We ran optB86b-vdW on PbSn4Se5 (I4/mmm) and found that its volume is 27 Å³ per atom.
We ran EAM (force field) on Mg3Au (P6_3/mmc) (-0.8% biaxial strain in the (0001) plane) and found that its volume is 22 Å³ per atom. Experiment gives unstrained Mg3Au (P63/mmc) a volume of 19.72 Å³/atom (diffraction).
We ran PBEsol on Y2TaNbO8 (C2) (+2.4% uniaxial strain along [100]) and found that its volume is 12 Å³ per atom.
When antiferrodistortive SrTiO3 is calculated with rSCAN, the volume is 12 Å³ per atom. In the lab, it shows a volume of 11.84 Å³/atom (diffraction).
When baddeleyite TiO2 is calculated with r2SCAN, the volume is 10 Å³ per atom. As measured, it has a volume of 8.68 Å³/atom (diffraction).
When GeSi4C5 (I-4m2) is calculated with GFN1-xTB (tight binding), the volume is 11 Å³ per atom.
We ran EAM (force field) on Mo6Al7 (R-3m) (+1.6% uniaxial strain along [11-20]) and found that its volume is 16 Å³ per atom.
We ran SevenNet-0 (machine-learned potential) on MgMn3S4 (P-4m2) and found that its volume is 22 Å³ per atom.
We ran PBE on hexagonal close-packed Tc (-1.2% uniaxial strain along [1-100]) and found that its volume is 15 Å³ per atom. Measurements on unstrained Tc (P63/mmc) find a volume of 14.30 Å³/atom (diffraction).
We ran PET-OMat-S (machine-learned potential) on Sr2ZrTiO6 (Pmm2) (at 2 GPa) and found that its volume is 13 Å³ per atom.
When FeCoB2 (P21/m) is calculated with SevenNet-l3i5 (machine-learned potential), the volume is 8 Å³ per atom.
When In4PAs2Sb (Pmm2) (-2.4% biaxial strain in the (001) plane) is calculated with GFN1-xTB (tight binding), the volume is 29 Å³ per atom.
When NaScSe2 (R-3m) is calculated with LDA, the volume is 22 Å³ per atom.
When Nd8CoGa3 (P63mc) is calculated with PBE, the volume is 28 Å³ per atom.
When SiGe (R-3m) is calculated with PET-OMAD-S (machine-learned potential), the volume is 21 Å³ per atom.
When NiCuAl3 (P3m1) (at 2.5 GPa) is calculated with EAM (force field), the volume is 15 Å³ per atom.